Computed values

[PBE] CsSrI3 (space group P1): calculated band gap = 3.66 eV
[rSCAN] SnGe3S5Se3, two-dimensional crystal: calculated band gap = 0.39 eV
[LDA+SOC] zinc-blende SiSn: calculated band gap = 0.28 eV
[LAK] RbYS2 (space group R-3m): calculated band gap = 2.93 eV; vs expt.: RbYS2 (R-3m): optical gap = 4.04 eV (at room temperature, from photoluminescence excitation spectra, on an Eu-doped single crystal)
[LDA] CdSn5O6 (space group Pmm2), two-dimensional crystal, 2-layer: calculated band gap = 0.35 eV
[PBE] Cd5S3Se2 (space group Cm), (010)-oriented surface, 8.5 Å thick layer: calculated band gap = 1.54 eV
[PBEsol] BaSrZrSnO6 (space group I4/mmm): calculated band gap = 2.56 eV
[r2SCAN0] wurtzite InN: calculated band gap = 1.39 eV; vs expt.: band gap = 0.7 eV (photoluminescence)
[HSE06] Zn3Ga2O6 (space group Cm): calculated band gap = 2.58 eV
[PBEsol] In2AlGaAs2Sb2 (space group Pm): calculated band gap = 0.00 eV
[LDA] Ag3AuCd4Sb4 (space group P-43m): calculated band gap = 0.00 eV
[LDA] In6PN5 (space group P31m), (10-10)-oriented surface, 5.5 Å thick layer: calculated band gap = 0.70 eV
[RPBE+D3] In3Al3P3Sb2As (space group P31m), (10-10) surface, 6.3 Å film: calculated band gap = 0.62 eV
[HSE06] Bi5SbTe9, two-dimensional crystal: calculated band gap = 1.21 eV
[HSEsol] zinc-blende CdSe (space group F-43m), (110) surface, 8.8 Å film: calculated band gap = 2.16 eV; vs expt.: bulk CdSe (zincblende, F-43m): band gap = 1.7 eV (300 K)
[PBE] 1T-RhTe2 (space group P-3m1), (10-10)-oriented surface, 16.9 Å thick layer: calculated band gap = 0.00 eV; vs expt.: bulk RhTe2 (pyrite type, Pa-3): band gap = 0 eV (a metal, no gap)
[r2SCAN] SnPbSi3Ge5 (space group P1): calculated band gap = 0.46 eV
[GW (G₀W₀@PBEsol)] Al4Sb3As (space group P-43m): calculated band gap = 1.36 eV
[PBEsol] CuIn4 (space group Ccce): calculated band gap = 0.00 eV
[PBE] B2 IrAl (space group Pm-3m): calculated band gap = 0.00 eV
[PBEsol] NiAg (space group P-6m2), (11-20)-oriented surface, 6.7 Å thick layer: calculated band gap = 0.00 eV
[PBE0@PBE] rock-salt AgCl (space group Fm-3m), (001)-oriented surface, 22.2 Å thick layer: calculated band gap = 3.20 eV; vs expt.: bulk AgCl (Fm-3m): band gap = 3.0 eV
[LDA] MnGe (space group P213), (001) surface, 4.8 Å film: calculated band gap = 0.00 eV; vs expt.: bulk MnGe (P213): band gap = 0 eV (a metal, no gap)
[r2SCAN+D3(BJ)] wurtzite AlN (space group P63mc): calculated band gap = 4.96 eV; vs expt.: band gap = 6.2 eV (wurtzite, 300 K, direct)